First-principles data

formula, symmetry, system, theory, remark, result, measured
AgMg2Sc2(001) slab, I4/mmm, -, r2SCAN, -, surface energy per unit area 0.84 J m-2, -
orthorhombic InS, -, -, G0W0@r2SCAN, -, calculated Eg^QP (G₀W₀) 1.95 eV, "band gap = 2.07 eV (β, orthorhombic, indirect)"
ClO8Pb2Se2V, P2_1, -, r2SCAN, -, average volume per atom 15.9 Å^3/atom, "volume = 15.75 Å³/atom (293 K, diffraction)"
BiDyTe3(11-20) slab, R3m, -, r2SCAN+rVV10, -, surface energy per unit area 0.68 J m-2, -
CaZn(CO3)2, R-3, -, r2SCAN, -, crystal density 3.50 g/cm³; formation energy with respect to competing phases 0 meV atom⁻¹; cohesive energy of the solid 5.56 eV per atom, "density = 3.45 g/cm³ (minrecordite, given as specific gravity)"
Hg3Mg4Sn(110) slab, P4/mmm, -, r2SCAN, -, workfunction 4.01 eV, -
β-O4SiSr2, P2_1/c, -, "G0W0@r2SCAN, before the exciton", -, one-shot GW bandgap before subtracting the exciton binding energy 7.50 eV, -
delafossite AgFeO2, R-3m, -, r2SCANh, -, magnetic moment 0.00 μB/atom, -
MoNZr, P4/nmm, F at an interstitial site, r2SCAN, with one N atom pushed out of its site, change in cell volume induced by one extra fluorine atom 7.6 Å³, -
NaO7P2Y, P2_1, -, r2SCAN, -, calculated minimum direct band gap 6.18 eV, -
Cu3InO6(021) slab, Cmmm, -, r2SCAN, -, surface energy per unit area 0.87 J m-2, -
C6HfTa5, C2/m, Y at infinite dilution, r2SCAN, -, dissolution energy of yttrium -0.90 eV; E_sol(Y) at the solubility limit 0.36 eV; lattice volume change per dissolved yttrium atom 4.6 Å³, -
Ni3S4, Fd-3m, -, r2SCAN, -, average volume per atom 14.9 Å^3/atom, volume = 16.05 Å³/atom (diffraction)
PtSnTi6, Pm-3, -, r2SCAN, the magnetic order is undecided, largest local moment 0.05 μ_B; μ_0M_s 0.04 T; abs((N_↑ − N_↓)/(N_↑ + N_↓)) at EF 5 %; energy advantage of parallel spin alignment over the best alternative arrangement 0.0 meV per magnetic atom, -
KS2Sb, C2/c, -, r2SCAN, -, crystal density 3.13 g/cm³; formation energy with respect to competing phases -30 meV atom⁻¹; cohesive energy of the solid 3.20 eV per atom, "density = 3.26 g/cm³ (monoclinic, X-ray density)"
As3Nb4(112) slab, Cmcm, -, r2SCAN, -, workfunction 4.23 eV, -
trigonal Ge2Sb2Te5, -, -, r2SCAN+rVV10, -, average volume per atom 29.9 Å^3/atom, -
Sr2CaTi3O9, P4/mmm, carriers: electrons, "HSE06 with spin-orbit coupling where it matters, over all directions", -, electron band mass 0.67 m0, -
YNiSi2, Cmcm, "(100) surface, no spin", r2SCAN, -, workfunction 4.20 eV, -
Ge3Nd2Rh, Pmm2, -, r2SCAN, -, average volume per atom 22.0 Å^3/atom, -
Ni3Se8, R-3, -, OFR2, -, heat of formation -0.23 eV per atom, -
BiLaSn(130) slab, Cmcm, -, r2SCAN, -, non-dissociative H2 adsorption energy with the r2SCAN functional -0.22 eV, -
As2CdSr2(011) slab, Cmc2_1, -, r2SCAN+rVV10, -, surface energy per unit area 0.85 J m-2, -
γ-In2Se3, P61, -, "the study of doping limits (r2SCAN, against HSE06's band edges)", -, depth of the n-type pinning level below the bottom of the conduction band -0.31 eV; VBM-referenced Fermi energy at the hole-doping limit 0.60 eV; lesser of the p-type doping limit above EV and the n-type doping limit below EC -0.31 eV, -
BaBi2O9Ta2, Cmc2_1, -, HSE06, -, calculated band gap 3.70 eV, -
As4PrTh3, Cmmm, -, r2SCAN+rVV10, -, heat of formation -1.66 eV per atom, -
IrMoSi, Pnma, -, r2SCAN, -, calculated band gap 0.00 eV, -
Pt8Si2P, C2/m, -, r2SCAN, -, magnetic moment 0.00 μB/atom, -
Mo4N3, Imm2, neutral N vacancy defect, r2SCAN, -, change in net magnetic moment per vacancy 0.00 μ_B, -
Ba4O6Pt, R-3c, -, r2SCAN+rVV10, -, bulk modulus B 92 GPa, -
AgTe2, C2/m, -, r2SCAN+rVV10, -, heat of formation 0.01 eV per atom, -
SrNi4Sn2, I4/mcm, -, r2SCAN, -, heat of formation -0.29 eV per atom, -